formula  symmetry  case  functional  remark  bulk modulus B [GPa]  expt.
Ti3Te2Se  R32, no. 155  -  DFT (r2SCAN)  -  102  -
BaMgSbH  P4/nmm  -  DFT (r2SCAN)  -  33  -
NbSn2  Fddd, no. 70  -  DFT (r2SCAN)  -  104  -
ordered GaSe0.625S0.375  P3m1, no. 156  -  MACE-MPA-0+D3(BJ) (machine-learned potential)  -  38  -
ZrRuFeGe  F-43m, no. 216  -  optPBE-vdW  -  190  -
BaMg2LaFe  Imma  Imma order  PET-OMat-S (machine-learned potential)  -  33  -
Ni9InSn2  P4/mmm, no. 123  -  PET-OMat-S (machine-learned potential)  -  163  -
Ti4Rh4Bi3As  P-43m, no. 215  -  PET-OMAD-S (machine-learned potential)  -  136  -
MgLa2CoAu  P4/mmm, no. 123  -  MACE-MPA-0 (machine-learned potential)  -  43  -
CaCuOS  P6_3mc, no. 186  -  DFT (PBEsol)  -  79  -
Sc2PtGa  P4/mmm, no. 123  keeping the Sc2CoGa lattice  DFT (r2SCAN)  doubtful: differences from other cells or methods may come from unequal k-meshes, smearings or other settings  135  -
Se  Pm-3m  -  WC  -  82  Se (P3221): bulk modulus 14.9 GPa (single crystal, high-pressure single-crystal X-ray diffraction)
HfSiGe2O8  C2/m  -  MACE-MPA-0 (machine-learned potential)  -  217  -
NbIrSi  F-43m  -  hybrid DFT (HSE06)  -  227  -
Sc3Ga2N5  I-4m2  on the lattice of In3Ga2N5  DFT (r2SCAN)  -  135  -
Ir3GaC  Pm-3m, no. 221  -  MACE-MPA-0 (machine-learned potential)  -  225  -
Ta3Pd  Cmmm  at 8 GPa  EAM (force field)  doubtful: it relaxed to a cell whose proportions differ from the given one's by over 8%  212  -
Zr2Te  P6_3/mmc, no. 194  keeping the Ti2Te lattice  DFT (PBEsol)  -  196  -
As2SnTeSe4  P1, no. 1  -  PET-OMAD-S+D3(BJ) (machine-learned potential)  -  22  -
K3MgZn2Sb3O12  C2, no. 5  -  SevenNet-l3i5 (machine-learned potential)  -  33  -
ordered Zr0.375Hf0.625Si  Pm, no. 6  -  PET-MAD-S 1.6 (machine-learned potential)  -  136  -
TiNi2Ga  P4/mmm, no. 123  -  BEEF-vdW  -  145  -
KInF3  R3  -  DFT (PBEsol)  -  28  -
Pt5AgSe  P4/mmm  -  DFT (PBEsol)  -  197  -